DFT results

tetragonal PbZnAg<sub>2</sub>S<sub>4</sub> [No. 82] by LDA -> V/N 22.2 A^3/atom
orthorhombic Al<sub>4</sub>CuPdY<sub>2</sub> [No. 38] by r²SCAN+SOC -> formation energy -0.69 eV/atom
tetragonal GaCa<sub>2</sub>Sr [No. 123] by HSE12s -> computed bandgap energy 0.00 eV
MgCdS2 [I-42d] by PBEsol -> static dielectric constant ε<sub>0</sub> 7.9
rhombohedral TiBaS<sub>3</sub> [No. 167] by MS2 -> computed bandgap energy 0.33 eV; vs experimental value: TiBaS3 (hexagonal, P63cm): band gap = 0.3 eV (approximate value)
orthorhombic In<sub>2</sub>WAsO<sub>8</sub> [No. 65], on the lattice of WIn2SbO8 by PET-MAD-S 1.6 (machine-learned potential) (remark: without LO-TO splitting) -> ω<sub>max</sub>(Γ) 800 cm^-1
monoclinic Bi<sub>2</sub>Zn<sub>2</sub>Sr [No. 12] by HSE12s -> V/N 29.6 A^3/atom
rhombohedral V<sub>2</sub>CO [No. 160] by PET-OMAD-S (machine-learned potential) -> V/N 8.8 A^3/atom
SrLaS₂F [P4/nmm] by HSE06 -> formation energy -2.82 eV/atom
Li2V2SeS5 [P1] by PBEsol (remark: doubtful: it relaxed to a cell whose proportions differ from the given one's by over 8%) -> V/N 21.5 A^3/atom
cubic CuNi [No. 221] by GW (G0W0@PBEsol) -> density of states N(E) averaged over approximately E<sub>F</sub> ± 0.2 eV 1.698 states/eV per atom, electron spin polarization in an energy window around E<sub>F</sub> -53.11 %
Ba2Sr2Mg4Si3Ge [I4mm] by LDA -> density of states N(E) averaged over approximately E<sub>F</sub> ± 0.4 eV 0.158 states/eV per atom
rhombohedral Hf<sub>2</sub>CSb [No. 166] by MS1 -> density of states N(E) averaged over approximately E<sub>F</sub> ± 0.2 eV 0.516 states/eV per atom, average band velocity magnitude at E<sub>F</sub> 5.745 10⁵ m/s
Mg2C3 [C2/m], +3.6% uniaxial strain along [001], other dimensions held by r²SCAN+D4 -> total energy per atom referenced to zero strain 7.371 meV/atom, uniaxial stress (+ tensile, − compressive) 5.964 GPa
cubic Cs<sub>3</sub>TeF [No. 221] by r2SCAN -> V/N 40.0 A^3/atom
chalcopyrite CuInS2 [I-42d] by LDA -> V/N 20.1 A^3/atom; vs experimental value: volume = 21.22 Å³/atom (diffraction)
cubic Tl<sub>2</sub>MoNaF<sub>6</sub> [No. 225], +2% biaxial strain in the (111) plane, other dimensions held by PET-OMat-S (machine-learned potential) -> lowest optical phonon frequency at Γ (imaginary shown as negative) -43.18 cm^-1
tetragonal CuMoBa<sub>2</sub>N [No. 123] by PBEsol -> V/N 24.9 A^3/atom
rhombohedral ScFBrI [No. 160] by SevenNet-l3i5+D3(BJ) (machine-learned potential) -> highest Γ-point phonon frequency of the simulation cell 313.2 cm^-1
orthorhombic ordered HgS<sub>0.75</sub>Te<sub>0.25</sub> [No. 31] by PET-OMat-S (machine-learned potential) -> formation energy -0.12 eV/atom
cubic AuBa<sub>2</sub>P [No. 225] by LDA -> average electron effective mass 0.11 m_e
tetragonal W<sub>3</sub>Ti<sub>2</sub>Ta [No. 123] by PBEsol -> K<sub>0</sub> 221 GPa
ilmenite-type SnZnO<sub>3</sub> [No. 148], +3.6% uniaxial strain along [0001], other dimensions held by WC -> total energy per atom referenced to zero strain 9.383 meV/atom, uniaxial stress (+ tensile, − compressive) 7.078 GPa
rhombohedral PbGeSi<sub>6</sub> [No. 160] by HSE06 -> computed min. direct gap 0.280 eV